Calculated properties

Within PET-OMat-S (machine-learned potential), diamond (carbon) is found to have a bulk modulus B0 of 424 GPa. In experiments on it, the bulk modulus is 442 GPa (diamond, ultrasonic measurement).
HfNiSi4 (space group No. 38) (pressure: 4 GPa) was studied in WC (remark: doubtful: it relaxed to a cell whose proportions differ from the given one's by over 8%), where its calculated VBM–CBM gap equals 0.00 eV.
Within LAK, tetrabromogermane (GeBr4) (space group No. 215) (remark: doubtful) is found to have an average electron effective mass of 0.50 m0.
Within MACE-MPA-0+D3(BJ) (machine-learned potential), MgI2O6 (space group No. 4) (shear strain of +4.5% between the [010] and [001] directions) is found to have an energy relative to the unstrained structure of 3.051 meV/atom and a tangential stress of 1.491 GPa.
In2AlAs3 (space group No. 119) was studied in PBE+D3(BJ) (remark: doubtful: the gap is so narrow that the bands may be inverted), where its hole conductivity effective mass (directional harmonic mean) equals 0.052 m0.
Within PBEsol+D3, CuAu-ordered AlGaAs2 (space group P-4m2) is found to have a frequency of the lowest Γ-point optical mode (negative values denote imaginary frequencies) of 78.00 1/cm.
alpha-Ga4GeO8 (pressure: 3 GPa) was studied in PBE, where its cell parameter a equals 12.27 angstrom, its b-axis lattice constant equals 3.039 angstrom, its c equals 9.492 angstrom, its ρ_calc equals 5.505 g/cm³, its average nearest-neighbor distance equals 1.867 angstrom and its min. Ga–1NN distance equals 1.836 angstrom. Experimentally, Ga4GeO8 (C2/m) has a = 12.169, b = 3.005, c = 9.414 Å (diffraction, on the paper's own axes).
Within r2SCAN, spinel zinc orthosilicate is found to have a total-energy difference E − E_Pbam of -74.38 meV/atom.
Within PBE, FeNi2Ge (space group No. 123) (remark: not the ground state) is found to have a cell volume per atom of 11.7 Å³ per atom.
ordered HgSe0.75Te0.25 (space group No. 156) was studied in PBEsol, where its enthalpy of formation equals -0.17 eV per atom.
Within PBEsol, Mg2AgCd (space group No. 225) is found to have a cell volume per atom of 18.9 Å³ per atom.
Within LDA, PbTiN2 (space group No. 166) (pressure: 6 GPa) is found to have a cell volume per atom of 12.0 Å³ per atom.
In4Te2SeS (space group No. 156) was studied in LDA, where its cell volume per atom equals 30.6 Å³ per atom.
Ta2NbN3 (space group Imm2) was studied in PET-MAD-S 1.6 (machine-learned potential), where its cell volume per atom equals 10.8 Å³ per atom.
Within GW (G0W0 from PBE), stannous sulfide (SnS) (space group No. 62) ((010) biaxial strain, ε = -1.6%) is found to have a calculated VBM–CBM gap of 0.90 eV. In the lab, unstrained SnS (Pnma) shows a band gap of 1.1 eV.
ZnCuO2 (space group No. 123) was studied in r2SCAN, where its cell volume per atom equals 9.4 Å³ per atom.
cubic perovskite CsCdF3 (space group Pm-3m) (+2% biaxial strain in the (001) plane, other dimensions held) was studied in revPBE, where its calculated lowest direct band-gap energy E_dir equals 4.399 eV.
alpha-trilithium nitride ((0001) biaxial strain, ε = +1%) was studied in GW (G0W0 from PBE), where its calculated lowest direct band-gap energy E_dir equals 1.995 eV.
Within PBE, PbAl2ZrO6 (space group No. 155) is found to have a hole conductivity effective mass (directional harmonic mean) of 1.273 m0.
HfZrGe2O8 (space group P2) (-0.5% biaxial strain in the (100) plane) was studied in r2SCAN, where its maximum first-shell Hf–neighbour separation r_max equals 2.078 angstrom and its ε⊥ (normal to the (100) plane) equals 0.591 %.
Within PBEsol, an isolated sheet of HfSSe is found to have an E_vac − E_CBM of 5.03 eV.
Within PBEsol, a sheet of Ta2PdSe6 (-1.6% uniaxial strain in its plane, at right angles to a shortest lattice vector) is found to have an in-plane lateral strain of 0.207 %.
Within HSE06@PBE, tetragonal sodium metaniobate (space group No. 127) is found to have a calculated VBM–CBM gap of 3.51 eV. In experiments on NaNbO3 (Pbcm), the band gap is 3.4 eV (photoconductivity).
Within PBE, NaTiNCl (space group No. 160) is found to have a ⟨vF⟩ of 1.567 10⁵ m/s and a maximum local spin moment of 0.835 Bohr magnetons.
AlBN2 (space group No. 25) (pressure: 1.5 GPa) was studied in PBE0, where its calculated VBM–CBM gap equals 4.74 eV.
TaPtS2Se2 (space group C2/m) was studied in LDA, where its cell volume per atom equals 20.1 Å³ per atom.
TaNbAl6 (space group Cmmm) (-1.5% biaxial strain in the (010) plane) was studied in PBEsol, where its electronic DOS in a window of about ±0.2 eV centered on the Fermi energy equals 0.134 states/eV per atom, its energy relative to the unstrained structure equals 7.812 meV/atom and its average in-plane stress (tensile positive) equals -5.515 GPa.
rock-salt caesium fluoride (space group No. 225) (pressure: 2 GPa) was studied in HSE06@PBE, where its calculated lowest direct band-gap energy E_dir equals 7.619 eV.
Al3P2N (space group No. 36) was studied in PBEsol (remark: without LO-TO splitting), where its highest-frequency Γ mode without LO–TO splitting equals 628 1/cm.
Within HSE06@PBE, In2GaAlS6 (space group R3) (at 4 GPa) is found to have a calculated lowest direct band-gap energy E_dir of 2.099 eV.
rock-salt zirconium monophosphide (pressure: 5 GPa) was studied in WC, where its electronic DOS in a window of about ±0.2 eV centered on the Fermi energy equals 0.450 states/eV per atom and its ⟨vF⟩ equals 7.988 10⁵ m/s.
Ta3VO10 (space group No. 6) (pressure: 5 GPa) was studied in MACE-MPA-0 (machine-learned potential), where its cell volume per atom equals 13.4 Å³ per atom.